Simulation summary

Ti$_{8}$Al$_{4}$CN$_{3}$ (P-3m1), (10-11) surface by r²SCAN → γ$_{surf}$ 2.02 J/m²
LiAsTeO$_{6}$ (R3) by r²SCAN → computed bandgap energy 3.70 eV
Mg$_{5}$Pd$_{2}$Pt$_{4}$Tl (P4/mmm), (001) surface by r²SCAN → molecular H$_{2}$S adsorption energy (DFT, r2SCAN) -0.14 eV
Ti$_{17}$Ta$_{3}$PtAu$_{11}$C$_{16}$ (P-3m1), (0001) surface by RPBE (remark: on the PtAu3 side of (0001), nearest to Pt) → RPBE activation energy for H$_{2}$ dissociation from the gas phase 0.11 eV
LiCuP$_{2}$S$_{6}$ (P4$_{2}$/m) by r²SCAN → atomic volume 22.2 Å³/atom
AgMg$_{26}$Se$_{26}$At (Cm) by HSEsol → formation energy from the elements -1.34 eV/atom
BaCaYCuTeSe3 (Cmc21) by r²SCAN+rVV10 → ρ 5.33 g/cm^3, formation energy ΔE$_{cp}$ relative to the most competing phases 23 meV/atom, crystal binding energy relative to isolated atoms 4.80 eV/atom
TlInP$_{2}$ (P-4m2) by r²SCAN+rVV10 → ρ 6.01 g/cm^3, formation energy ΔE$_{cp}$ relative to the most competing phases 108 meV/atom, crystal binding energy relative to isolated atoms 3.11 eV/atom
Cs8TaNbAs2S6 (P1) by HSE06+D3 → atomic volume 34.8 Å³/atom
YScGa4 (Imm2), (103) surface by r²SCAN (remark: on the Y side of (103), next to Ga, Sc and Y) → energy barrier for dissociating gaseous N$_{2}$ on the surface (r²SCAN) 0.47 eV, N$_{2}$ dissociation barrier relative to the adsorbed molecule at the r2SCAN level 1.08 eV, r2SCAN TS energy for N$_{2}$ dissociation relative to the gas-phase molecule and clean surface 0.47 eV, r2SCAN final-state (FS) energy of N$_{2}$ split into neighbouring adsorbates -1.09 eV
Li4BaSrCaSi2N6 (P1) by an estimate of Ce³⁺'s light (PBEsol ΔSCF and a learned potential's force constants) → estimated Ce³⁺ Stokes shift 0.47 eV, estimated PL linewidth of each Ce(III) doublet component at T = 300 K 285 meV
CsTi3O6 (C2/m) by r²SCAN → atomic volume 14.8 Å³/atom
Mo$_{3}$(OH)I$_{5}$ (C2/c) by r²SCAN → formation energy from the elements -0.60 eV/atom
Ti$_{3}$Ta$_{22}$Hg$_{5}$ (P4) by r²SCAN → ρ 15.44 g/cm^3, formation energy ΔE$_{cp}$ relative to the most competing phases 52 meV/atom, crystal binding energy relative to isolated atoms 6.36 eV/atom, density of states at the Fermi energy 0.87 per eV per atom
HgZn2BeTe4 (I-42m) by r²SCAN+rVV10 → net magnetic moment μ 0.00 μB per atom
Fe$_{4}$CoSb$_{4}$ (I4/m) by r²SCAN → elastic shear modulus 13 GPa, Young's modulus (Y) 36 GPa
LiFe$_{2}$Al (I4/mmm) by r²SCAN → computed bandgap energy 0.00 eV
Hg$_{3}$TeS$_{2}$ (Cc) by r²SCAN+rVV10 → bulk modulus 54 GPa
LiZn$_{4}$AuSi$_{4}$F$_{30}$ (P-1), (120) surface by HSE06, as a correction to r²SCAN → HSE06-calculated ionization energy (IE) 11.78 eV, EA (HSE06) 8.16 eV
Cs$_{2}$ZnHfS$_{4}$ (Fddd) by r²SCAN → bulk modulus 17 GPa
MnSiO$_{3}$ (P2$_{1}$/c) by r²SCAN+U → atomic volume 11.5 Å³/atom; vs experiment: volume 11.39 Å³/atom (diffraction)
Ba16HgPt7O24 (P-1), no spin by HSE → formation energy from the elements -2.02 eV/atom
Bi$_{3}$SbS$_{6}$ (P2$_{1}$/m) by r²SCAN+D4 → bulk modulus 38 GPa
Mg$_{2}$HfN$_{3}$ (C2/m) by r²SCAN → elastic shear modulus 106 GPa, Young's modulus (Y) 263 GPa